DFT results

CoAlO3 in #148, at 3 GPa / MS2 / average electron effective mass: 1.89 m0
Sc2Pt8AlSb in R3m, at 3 GPa / PBEsol / V/N: 17.0 Å³/atom
linzhiite (FeSi2) / PBE / average DOS within approximately ±0.2 eV of the Fermi level: 0.376 states/eV per atom / mean Fermi speed: 2.301 10⁵ m/s
Ca2OsGaO6 in Fm-3m / MACE-MPA-0 (machine-learned potential) (remark: not the ground state) / wavenumber of the lowest-lying optical phonon at the Brillouin zone centre (negative if imaginary): -221.6 cm⁻¹
In3BSb4 in #6 / PBE / average DOS within approximately ±0.2 eV of the Fermi level: 0.108 states/eV per atom
MoFeGa in #107 / PBEsol (remark: doubtful) / average DOS within approximately ±0.2 eV of the Fermi level: 0.749 states/eV per atom / mean Fermi speed: 2.935 10⁵ m/s
ordered Hf0.5Zr0.5O2 in #119 / MACE-MPA-0 (machine-learned potential) / G_VRH: 38.00 GPa / polycrystalline Young's modulus (Hill): 105.6 GPa / elastic constant C11: 279.0 GPa / elastic constant C12: 104.0 GPa / elastic constant C13: 119.7 GPa / elastic constant C33: 203.6 GPa
Ba2TiSnO6 in #225, +1.5% biaxial strain in the (110) plane / PBE / wavenumber of the lowest-lying optical phonon at the Brillouin zone centre (negative if imaginary): 104.9 cm⁻¹ / ⟨ε∞⟩: 5.395 / isotropically averaged refractive index n(λ → ∞): 2.323
Lu2O3 in #148 / CHGNet 0.3.0 (machine-learned potential) / elastic constant C44: 52.34 GPa / ν (Hill average): 0.273 / longitudinal sound speed in the polycrystalline material: 4.717 km/s / transverse elastic wave velocity in the polycrystal: 2.638 km/s / Debye temperature (elastic): 358.9 K; vs experiment: Lu2O3 (Mn2O3 type, Ia-3): Poisson's ratio = 0.287 (polycrystal, 293 K, 96% dense, resonance), longitudinal speed of sound = 5.073 km/s (polycrystal, 293 K, 96% dense, resonance), transverse speed of sound = 2.772 km/s (polycrystal, 293 K, 96% dense, resonance), Debye temperature = 376.1 K (polycrystal, 293 K, from elastic constants, 96% dense)
Sr2AsF in P4/mmm, -2% biaxial strain in the (001) plane / PBEsol / strain perpendicular to the (001) plane: 0.459 %
ZnTlGaO4 in #160, +2% uniaxial strain along [11-20], other dimensions held / PET-OMAD-S (machine-learned potential) / total energy per atom referenced to zero strain: 3.124 meV/atom / applied uniaxial stress (σ > 0 for tension): 4.014 GPa
PbTi2SnO6 in P4mm, +0.75% biaxial strain in the (110) plane / r2SCAN (remark: doubtful) / average electron effective mass: 1.06 m0
Zn2HgS3 in #156 / Stillinger-Weber (force field) (remark: without LO-TO splitting) / maximum zone-center phonon frequency (no LO-TO splitting): 458 cm⁻¹
BN in #187, +1.6% biaxial strain in the (0001) plane / GFN1-xTB (tight binding) / total energy per atom referenced to zero strain: 15.17 meV/atom / mean in-plane stress (negative in compression): 15.83 GPa
ordered Ta0.5Nb0.5P in #7, -0.75% biaxial strain in the (001) plane / PBEsol / longest Nb–X distance (X = first-shell neighbor): 2.514 Å / strain perpendicular to the (001) plane: 0.657 %
TiMnSi2 in #31 / r2SCAN (remark: doubtful: it includes the strain energy of another functional's geometry) / E_f: -0.44 eV/atom
HfNbN2 in P4/mmm / PBE / V/N: 11.3 Å³/atom
MnCl2, sheet, on the lattice of CoCl2 / revPBE / largest atomic spin magnetic moment: 4.557 μB
CuP2SbSe6 in #5 / LDA / directional harmonic mean hole mass ⟨1/mh*⟩⁻¹: 0.599 m0
Fe4PtNi3 in #139 / PET-OMat-S (machine-learned potential) / E_f: -0.10 eV/atom
marcasite-type OsSb2 / r2SCAN / cell length a: 5.965 Å / b lattice parameter: 6.723 Å / unit-cell parameter c: 3.242 Å / density: 11.08 g/cm3 / avg. NN distance rNN: 2.644 Å / shortest Sb–neighbor distance in the first coordination shell: 2.644 Å; vs experiment: a = 5.941, b = 6.687, c = 3.211 Å (diffraction, on the paper's own axes), density = 11.31 g/cm³ (loellingite)
MoZrS4 in #65 / PBEsol / average DOS within approximately ±0.2 eV of the Fermi level: 0.730 states/eV per atom
HgMg4S5 in R3m / PBEsol / density: 3.292 g/cm3 / avg. NN distance rNN: 2.456 Å / cell length a: 4.044 Å / unit-cell parameter c: 48.95 Å / average distance from the Mg site to its 4 nearest neighbors: 2.453 Å
CuAu-type NaBi / PBEsol / cell length a: 3.364 Å / unit-cell parameter c: 4.897 Å / density: 6.950 g/cm3 / avg. NN distance rNN: 3.364 Å; vs experiment: a = 3.467, c = 4.82 Å (tetragonal), density = 6.65 g/cm³ (X-ray)
wurtzite GaAs / GW (G0W0@PBE) / theoretical minimum direct energy gap: 0.554 eV; vs experiment: GaAs (zincblende, F-43m): band gap = 1.42 eV (300 K, spectroscopic ellipsometry)
FeCo2 in C2/m / MEAM (force field) / V/N: 11.4 Å³/atom
ordered Mg0.5Cd0.25Zn0.25O in #6, +0.8% biaxial strain in the (001) plane / PBE / average electron effective mass: 0.24 m0
L12 Pt3Ga, -0.75% uniaxial strain along [111] / PET-OMat-S (machine-learned potential) / V/N: 15.2 Å³/atom; vs experiment: unstrained Pt3Ga (P4/mbm): volume = 14.76 Å³/atom (diffraction)
CdZn2S2Se in #156, on the lattice of MgZn2S2Se / PBEsol / directional harmonic mean hole mass ⟨1/mh*⟩⁻¹: 0.283 m0
GeSb2Te4, 2D sheet, +2% uniaxial strain along a shortest lattice vector / HSE06 (remark: doubtful: the step to a band edge, which was taken from another method's bands, may not hold here) / theoretical energy band gap: 0.40 eV
Co6ZrVGe5 in #187 / PBEsol / E_f: -0.37 eV/atom
InGaZnO4 in R3m, +1.5% uniaxial strain along [1-100] / PBE / average lateral strain: -0.505 %